PBEsol predicts that Al4PtCoRh2 (R-3m, rhombohedral) (-2% equibiaxial strain in (0001)) has a computed energy band gap of 0.00 eV.
PBEsol gives PtNp (Cmcm, orthorhombic) a volume per atom of 21.3 Å^3/atom.
rev-vdW-DF2 gives β-vanadia (+2% (001) biaxial strain, out-of-plane dimension fixed) a hole effective mass mh* harmonically averaged over directions of 2.403 mₑ, an E_strained − E_unstrained of 6.938 meV atom⁻¹ and a half-trace of the in-plane stress tensor (compression negative) of 5.012 GPa.
PET-OMat-S (machine-learned potential) gives Heusler Cu2MnSb a volume per atom of 15.7 Å^3/atom.
r²SCAN predicts that ordered Cd0.8Zn0.2S (I-4m2, tetragonal) has a hole effective mass mh* harmonically averaged over directions of 0.371 mₑ.
r²SCAN gives Pd2Au5AgHg (P-1) (P-1 order with 100% unlike pairs) a density of electronic states g(E) within roughly 0.4 eV on either side of the Fermi level of 0.319 states/eV per atom and a total energy with respect to the Cm-ordered phase of -0.042 meV atom⁻¹.
HSE06 gives W3CrTa4N4 (I4mm, tetragonal) (+3% equibiaxial strain in (001)) a computed energy band gap of 0.00 eV.
r²SCAN gives SnTi4C2Se (P-6m2, hexagonal) a volume per atom of 14.2 Å^3/atom.
PBEsol gives Hg2Mg5Se7 (R3m, rhombohedral) an average electron effective mass of 0.09 mₑ.
LDA gives MnPd8 (I4/mmm, tetragonal) a density of electronic states g(E) within roughly 0.2 eV on either side of the Fermi level of 1.532 states/eV per atom, a spin polarization near the Fermi level of 18.46 % and a largest single-site spin moment (m_max) of 3.745 μB.
vdW-DF-cx gives Mo2Ti (Fd-3m, cubic) a computed energy band gap of 0.00 eV.
rVV10 gives MoTaHfS6 (R3, rhombohedral) a density of electronic states g(E) within roughly 0.2 eV on either side of the Fermi level of 0.455 states/eV per atom, a spin polarization near the Fermi level of 17.82 % and a largest single-site spin moment (m_max) of 1.507 μB.
HSE06 gives Heusler AlCo2Ta a computed energy band gap of 0.00 eV.
r²SCAN gives MgAg6Al (P4/mmm) a softest optical mode frequency at q = 0 (negative if unstable) of 55.47 cm^-1.
r2SCAN+SOC predicts that Ga2CuTe4 (I-42m, tetragonal) (initial structure Fmm2) has a ΔEf of -0.31 eV/atom.
LDA predicts that Cs2Ag2HfSe4 (C222) has a volume per atom of 29.0 Å^3/atom.
HSE06 predicts that Pd2Ge3 (P6_3/mmc, hexagonal) has a density of electronic states g(E) within roughly 0.2 eV on either side of the Fermi level of 0.281 states/eV per atom.
vdW-DF-cx gives Zn2AgTi (Fm-3m, cubic) a volume per atom of 14.9 Å^3/atom.
HSE06 predicts that beta-CuCNS (R3m, rhombohedral) has a computed smallest valence-to-conduction band gap at the same k-point of 3.664 eV and a hole effective mass mh* harmonically averaged over directions of 0.695 mₑ. In experiments on CuCNS (rhombohedral beta-CuCNS, R3m), the smallest direct gap is 3.84 eV (film, UV-vis absorption).
PET-OMat-S (machine-learned potential) gives Cu2GdGe2 (I4/mmm, tetragonal) (remark: without LO-TO splitting) a highest optical phonon frequency at Γ of 251 cm^-1.
PET-MAD-S 1.6 (machine-learned potential) gives ordered Hg0.125Zn0.875S0.875Se0.125 (P3m1, trigonal) an elastic constant C44 of 25.39 GPa, a Poisson's ratio from the Hill-averaged bulk and shear moduli of 0.314, a polycrystalline longitudinal sound velocity of 4.765 km/s, a S-wave velocity of the polycrystalline material of 2.480 km/s and a Debye characteristic temperature from elastic data of 301.1 K.
MS-B86bl predicts that Sb4S3 (R-3m, rhombohedral) (-1.5% equibiaxial strain in (0001)) has a density of electronic states g(E) within roughly 0.4 eV on either side of the Fermi level of 0.121 states/eV per atom.
r²SCAN predicts that USb (P63/mmc) (started as wurtzite) has a volume per atom of 39.6 Å^3/atom. In the lab, USb (Fm-3m) shows a volume of 29.85 Å³/atom (diffraction).
SevenNet-0 (machine-learned potential) predicts that ordered ZnSe0.75S0.25 (P-43m, cubic) has a volume per atom of 22.8 Å^3/atom.